DFT results

- Eu₃Bi₂ (P-3m1, trigonal): DFT-PBEsol volume 35.6 Å³ per atom
- LaYAl₂ (P4/mmm, tetragonal): PET-OMat-S (machine-learned potential) volume 25.4 Å³ per atom
- TaPt₂ (Cmcm, orthorhombic), +0.75% uniaxial strain along [100]: OFR2 volume 16.0 Å³ per atom [expt.: unstrained TaPt2 (Cmcm): volume 15.90 Å³/atom (diffraction)]
- Ag₂Zn₂AlGaTe₆ (P1, triclinic): DFT-PBEsol volume 29.2 Å³ per atom
- magnesium metastannate (Cmcm, orthorhombic): PET-OMAD-S (machine-learned potential) volume 10.9 Å³ per atom
- CdI2-type silicon disulfide, +3% biaxial strain in the (0001) plane: MACE-MPA-0+D3(BJ) (machine-learned potential) volume 19.0 Å³ per atom [expt.: unstrained SiS2 (I-42d): volume 21.34 Å³/atom (diffraction)]
- HfNi₅ (Cmmm, orthorhombic), +1.5% biaxial strain in the (100) plane: DFT-r2SCAN volume 12.0 Å³ per atom
- Ta2Ni (Fmmm): rVV10 volume 16.1 Å³ per atom [expt.: Ta2Ni (I4/mcm): volume 15.69 Å³/atom (diffraction)]
- HfZr₂CN₂ (I4mm, tetragonal): r2SCAN+SOC volume 12.2 Å³ per atom
- thortveitite-type yttrium pyrosilicate: r2SCAN+D3(BJ) volume 12.9 Å³ per atom [expt.: volume 12.92 Å³/atom (280 K, diffraction)]
- LaAlSe2 (P21/m): DFT-r2SCAN volume 24.5 Å³ per atom
- face-centered cubic ruthenium metal: DFT (LDA) volume 13.1 Å³ per atom [expt.: Ru (P63/mmc): volume 13.55 Å³/atom (diffraction)]
- BaPd₂Al₃ (P6/mmm, hexagonal): DFT (LDA) volume 19.1 Å³ per atom
- Ti₂Au₃ (P4/nmm, tetragonal): MACE-MPA-0 (machine-learned potential) volume 17.1 Å³ per atom
- SiGe (Fmmm), at 1 GPa: DFT-r2SCAN volume 22.3 Å³ per atom
- LaYSe₃ (Pnma, orthorhombic): PET-OMat-S+D3(BJ) (machine-learned potential) volume 27.5 Å³ per atom
- VMoTaO₆ (P4₂nm, tetragonal): DFT-PBEsol (remark: not the ground state) volume 11.0 Å³ per atom
- Na₂YSbTe₄ (P2/m, monoclinic): DFT-r2SCAN volume 31.9 Å³ per atom
- ZrNi₂Sn (P6₃/mmc, hexagonal): DFT-r2SCAN volume 15.8 Å³ per atom [expt.: ZrNi2Sn (Fm-3m): volume 15.45 Å³/atom (diffraction)]
- GaAlP₂ (P-4m2, tetragonal): TM volume 20.2 Å³ per atom
- Zr₃Ti₃AgIn (R3, rhombohedral): DFT (LDA) volume 18.4 Å³ per atom
- Zn4SSeTe2 (R3m): DFT-HSE06 volume 25.2 Å³ per atom
- Ba₂HfS₂Se₂ (I4/mmm, tetragonal), +1.2% biaxial strain in the (001) plane: DFT-PBEsol volume 28.3 Å³ per atom
- CoPtF₆ (R-3, rhombohedral), +0.8% biaxial strain in the (10-10) plane: DFT-PBEsol volume 12.5 Å³ per atom [expt.: unstrained CoPtF6 (R-3): volume 12.46 Å³/atom (diffraction)]
- CdPb₂S₃ (Immm, orthorhombic), +1.6% biaxial strain in the (001) plane: SevenNet-l3i5 (machine-learned potential) volume 25.4 Å³ per atom
- KSbTe₂ (R3m, rhombohedral): DFT-r2SCAN volume 36.1 Å³ per atom
- RhNiZn₂ (Fm-3m, cubic): mBEEF volume 12.6 Å³ per atom
- B2 PdCu (Pm-3m, cubic): DFT (LDA) volume 12.6 Å³ per atom [expt.: volume 13.34 Å³/atom (diffraction)]
- PdNi₂AgSn₂ (Cmmm, orthorhombic): DFT-PBEsol volume 17.5 Å³ per atom
- Ba₃Ca (Pm-3m, cubic): DFT-PBEsol volume 54.2 Å³ per atom
- SrHgSi (P6₃/mmc, hexagonal): DFT-PBEsol volume 25.4 Å³ per atom
- Nb₂VAlN₂ (Imm2, orthorhombic): DFT-PBEsol volume 12.3 Å³ per atom